We ran rev-vdW-DF2 on Al2B5N6P (R3m) and found that its electronic DOS in a window of about ±0.4 eV centered on the Fermi energy is 0.037 states/eV per atom.
We ran RS-DDH on PbHfO3 (Cm) and found that its theoretical E$_{gap}$ is 3.9 eV. As measured, PbHfO3 (perovskite, Pbam) has a band gap of 3.4 eV (optical measurement).
When S$_2$Se$_2$SnTi (P3m1, #156) is calculated with r2SCAN+rVV10, the minimum optical phonon frequency ω$_{min}$ at the Γ point (imaginary modes negative) is 15.70 cm-1.
When FeAl2Si (P63/mmc) is calculated with GGA-PBEsol (remark: without LO-TO splitting), the highest optical phonon frequency at Γ is 412 cm-1.
We ran r2SCAN+rVV10 on Cu$_3$Ni (P4/mmm, #123) and found that its atomic volume is 11 A^3/atom.
When Ga$_2$S$_3$ (gallium sesquisulfide) (Imm2, #44) (-0.5% biaxial strain in the (001) plane) is calculated with GGA-PBEsol, the atomic volume is 21 A^3/atom. When unstrained Ga2S3 (Cc) is measured, the volume is 21.34 Å³/atom (294 K, diffraction).
We ran HSE on Co$_2$Ga$_5$La (Immm, #71) and found that its electronic DOS in a window of about ±0.4 eV centered on the Fermi energy is 0.395 states/eV per atom.
We ran HSE on Pd$_7$Ti (Fm$\bar{3}$m, #225) and found that its B$_0$ is 184 GPa.